First-principles data

tetragonal KGdTe₄ (space group No. 125) by LDA+U => magnetic moment 1.17 μB/atom
tetragonal Sr₂Al₂O₅ (space group No. 123) by r²SCAN => formation energy -3.22 eV/atom
tetragonal ScPt₂Cd (space group No. 123), cell parameters taken from ScPt₂Zn by r²SCAN => density of states within about 0.2 eV of the Fermi level 0.247 states/eV per atom, mean Fermi velocity 8.173 10⁵ m/s
orthorhombic BaCu₂O₃ (space group No. 65) by HSE06 => density of states within about 0.2 eV of the Fermi level 0.183 states/eV per atom
hexagonal GeC (space group No. 187) by optB88-vdW (remark: doubtful: it includes the strain energy of another functional's geometry) => formation energy 1.57 eV/atom
WMo2S3Se3 (space group Cm) by HSE06+D3(BJ) => formation energy -0.89 eV/atom
Co3Ni3Sn2 (space group Pm) by HISS => magnetic moment 0.71 μB/atom
Au2Ag3 (space group R-3m) by SOGGA11 => density of states within about 0.2 eV of the Fermi level 0.268 states/eV per atom
monoclinic Sr₂GeO₂S₂ (space group No. 12) by PBEsol => lowest optical phonon at the zone centre (negative if imaginary) -123.2 cm⁻¹, mean electronic relative permittivity 5.636, long-wavelength refractive index (mean over directions) 2.374
TaRuFeAl (space group F-43m) by r²SCAN => volume 13.7 Å³/atom
tetragonal MgHf₂Ni₉ (space group No. 123), +2.4% equibiaxial strain in (001) by BEEF-vdW => calculated band gap 0.00 eV
tetragonal ordered Sr₂Ir₂GaSi₀.₅Ge₀.₅ (space group No. 107) by SCAN (remark: doubtful: it includes the strain energy of another functional's geometry) => formation energy -0.68 eV/atom
monoclinic CdIn₄Se₇ (space group No. 15) by r²SCAN => volume 30.9 Å³/atom
tetragonal La₂Ir₃GaSi₄ (space group No. 115), at 1.5 GPa by v2-sregTM => density of states within about 0.2 eV of the Fermi level 0.631 states/eV per atom
tetragonal Cr₃Pd₄ (space group No. 139) by PET-OMat-S (machine-learned potential) => formation energy 0.06 eV/atom
cubic Na₃P (space group No. 221) by HSE06 => density 1.010 g/cm³, mean distance to the nearest neighbour 2.739 Å, lattice constant a 5.478 Å, mean distance from the Na site to its 2 nearest neighbours 2.739 Å [experimental value: Na3P (Na3As type, P63/mmc): density 1.75 g/cm³ (X-ray density)]
trigonal ordered GaTe₀.₅Se₀.₅ (space group No. 164), at 8 GPa by HSE06+D3 => volume 23.3 Å³/atom
tetragonal Ni₂OCl₂ (space group No. 141) by PBEsol => density 4.242 g/cm³, mean distance to the nearest neighbour 1.985 Å, lattice constant a 5.890 Å, lattice constant c 9.220 Å, mean distance from the Ni site to its 2 nearest neighbours 1.870 Å
orthorhombic V₃Mn₄Ga (space group No. 47) by r²SCAN (remark: doubtful) => lowest optical phonon at the zone centre (negative if imaginary) 99.47 cm⁻¹
C10H14MgN4O8 (space group P-1), +1.5% biaxial strain in the (001) plane by SevenNet-l3i5+D3(BJ) (machine-learned potential) => volume 9.3 Å³/atom [experimental value: unstrained C10H14MgN4O8 (P-1): volume 9.69 Å³/atom (293 K, diffraction)]
TiMo2Se2Te4 (space group P3m1) by r²SCAN+rVV10 => lattice constant a 3.523 Å, lattice constant c 21.12 Å, density 6.643 g/cm³, mean distance to the nearest neighbour 2.671 Å
monoclinic CoPt₃Cu₄ (space group No. 12) by HSE06 (remark: doubtful: it includes the strain energy of another functional's geometry) => formation energy -0.21 eV/atom
Ba2GeTe4 (space group P21/m) by LDA (remark: doubtful: it includes the strain energy of another functional's geometry) => formation energy -1.00 eV/atom
monoclinic NbMoSe₄ (space group No. 6) by r²SCAN+D3(BJ) => lattice constant a 5.874 Å, lattice constant b 3.390 Å, lattice constant c 6.638 Å, density 6.648 g/cm³, mean distance to the nearest neighbour 2.545 Å, β of the conventional cell 107.5 °